GaAl3Sb4 [P-43m] by QSGW -> Eg^dir (QSGW) 1.66 eV
m-hafnium(IV) oxide by QSGW -> Eg^dir (QSGW) 7.49 eV [measured: smallest direct gap 5.61 eV (monoclinic, powder, 300 K, diffuse reflectance)]
K2SnP2 [Ibam] by QSGW -> Eg^dir (QSGW) 3.15 eV
Cd₄OS₃ [Pmn2₁, orthorhombic] by QSGW -> Eg^dir (QSGW) 2.64 eV
spinel magnesium scandium sulfide by QSGW -> Eg^dir (QSGW) 3.76 eV [measured: band gap 3.0 eV (powder, 300 K, optical)]
CuZn₂AlTe₄ [I-42m, tetragonal] by QSGW -> Eg^dir (QSGW) 2.95 eV
Sb2AsS2 [C2/m] by QSGW -> Eg^dir (QSGW) 0.98 eV
SbAsS3 [Pnma] by QSGW -> Eg^dir (QSGW) 2.00 eV
Ag₂MgGeTe₄ [I-4, tetragonal] by QSGW -> Eg^dir (QSGW) 1.60 eV
Ag₂HgSiTe₃Se [Cm, monoclinic] by QSGW -> Eg^dir (QSGW) 1.28 eV